Simulation summary

r²SCAN gives YFeN2 (P4/mmm) a maximum local magnetic moment of 2.24 μB, a μ_0M of 0.00 T, a magnitude of the spin polarization at the Fermi level of 0.0 % and a magnetic energy difference ΔE = E_other − E_FM (lowest-energy other order) of -166.5 meV per magnetic atom.
Experiment gives CuF2 (P21/c) an ordered moment of 0.75 μB (monoclinic distorted rutile, for Cu, neutron powder diffraction). HSE06 predicts that monoclinic CuF2 (No. 14) has a maximum local magnetic moment of 0.82 μB, a μ_0M of 0.00 T and a magnetic energy difference ΔE = E_other − E_FM (lowest-energy other order) of -18 meV per magnetic atom.
r²SCAN+U gives BiCoF8 (No. 65) a maximum local magnetic moment of 2.91 μB, a μ_0M of 0.00 T and a magnetic energy difference ΔE = E_other − E_FM (lowest-energy other order) of -12 meV per magnetic atom.
r²SCAN predicts that CoFeSi (No. 164) has a maximum local magnetic moment of 2.92 μB, a μ_0M of 1.09 T and a magnitude of the spin polarization at the Fermi level of 100 %.
r²SCAN gives Cr2GdSi2 (No. 139) a maximum local magnetic moment of 7.08 μB, a magnitude of the spin polarization at the Fermi level of 25 % and a magnetic energy difference ΔE = E_other − E_FM (lowest-energy other order) of -229 meV per magnetic atom.
r²SCAN predicts that Cr5Cs6S8 (No. 8) has a maximum local magnetic moment of 3.16 μB, a μ_0M of 0.00 T and a magnetic energy difference ΔE = E_other − E_FM (lowest-energy other order) of -322 meV per magnetic atom.
r²SCAN predicts that Ni2Si3U (No. 139) has a maximum local magnetic moment of 1.98 μB, a μ_0M of 0.00 T, a magnitude of the spin polarization at the Fermi level of 0.0 % and a magnetic energy difference ΔE = E_other − E_FM (lowest-energy other order) of -38 meV per magnetic atom.
r²SCAN+rVV10 predicts that BeMn2N3 (I-4m2) has a maximum local magnetic moment of 2.45 μB, a μ_0M of 0.00 T, a magnitude of the spin polarization at the Fermi level of 0.0 % and a magnetic energy difference ΔE = E_other − E_FM (lowest-energy other order) of -28 meV per magnetic atom.
r²SCAN+rVV10 predicts that F4LiMn (No. 12) has a maximum local magnetic moment of 3.21 μB, a μ_0M of 0.00 T and a magnetic energy difference ΔE = E_other − E_FM (lowest-energy other order) of 0.0 meV per magnetic atom.
r²SCAN predicts that Al3Co5W2 (No. 87) has a maximum local magnetic moment of 1.30 μB, a μ_0M of 0.56 T, a magnitude of the spin polarization at the Fermi level of 98 % and a magnetic energy difference ΔE = E_other − E_FM (lowest-energy other order) of 58 meV per magnetic atom.
r²SCAN predicts that MnNa2Te2 (No. 156) has a maximum local magnetic moment of 4.47 μB, a μ_0M of 0.00 T and a magnetic energy difference ΔE = E_other − E_FM (lowest-energy other order) of -23.9 meV per magnetic atom.
r²SCAN+U gives LiMnMo2O8 (No. 2) a maximum local magnetic moment of 3.31 μB, a μ_0M of 0.00 T and a magnetic energy difference ΔE = E_other − E_FM (lowest-energy other order) of -6 meV per magnetic atom.
PBE predicts that LaSi2Ti2 (No. 139) has a maximum local magnetic moment of 0.29 μB, a μ_0M of 0.10 T, a magnitude of the spin polarization at the Fermi level of 13 % and a magnetic energy difference ΔE = E_other − E_FM (lowest-energy other order) of 0.0 meV per magnetic atom.
r²SCAN+U predicts that Al2B3Mn3O12 (No. 230) (remark: the magnetic order is undecided) has a maximum local magnetic moment of 3.72 μB and a μ_0M of 0.85 T.
r²SCAN+U+rVV10 predicts that MnNbI6 (C2) has a maximum local magnetic moment of 4.60 μB, a μ_0M of 0.24 T and a magnetic energy difference ΔE = E_other − E_FM (lowest-energy other order) of 1 meV per magnetic atom.
r²SCAN predicts that Cu2Sb-type MnSbZn has a maximum local magnetic moment of 3.76 μB, a μ_0M of 0.00 T, a magnitude of the spin polarization at the Fermi level of 0.0 % and a magnetic energy difference ΔE = E_other − E_FM (lowest-energy other order) of -64.4 meV per magnetic atom.